Formula; Space group; System; Functional; Remark; Result; measured
Sr4In2Zn6Sn3Ge5; No. 42; -; r2SCAN+rVV10; doubtful; density of states within about 0.4 eV of the Fermi energy 0.171 states/eV per atom; -
BaGe3O4; P-62c; -; TASK; -; calculated min. direct gap 3.320 eV; -
shandite-type Co3Sn2S2; -; -; BLYP; -; "density of states within about 0.2 eV of the Fermi energy 0.500 states/eV per atom; spin polarization ratio near the Fermi energy 69.82 %; largest on-site spin moment 0.371 Bohr magnetons"; ordered moment 0.3 μB (rhombohedral shandite, for Co, earlier transport measurements as cited)
intermetallic MnPt2Ga; No. 225; -; hybrid DFT (HSE06); -; "density of states within about 0.2 eV of the Fermi energy 0.351 states/eV per atom; spin polarization ratio near the Fermi energy -15.37 %; largest on-site spin moment 4.246 Bohr magnetons"; -
BaHgSb2; P4/nmm; -; DFT (LDA); doubtful; density of states within about 0.2 eV of the Fermi energy 0.240 states/eV per atom; -
C; R-3m; +2.4% shear strain between [1-100] and [11-20]; r2SCAN+rVV10; doubtful: the cell may not be fully relaxed; "strain energy 7.276 meV per atom; σ_shear 10.88 GPa"; -
Ca2ReRh3; R-3m; -; DFT (PBEsol); -; density of states within about 0.4 eV of the Fermi energy 0.598 states/eV per atom; -
LiNaBi2S4 (lithium sodium bismuth sulfide); No. 10; on the lattice of LiNaBi2Se4; DFT (PBEsol); -; bulk modulus B 25 GPa; -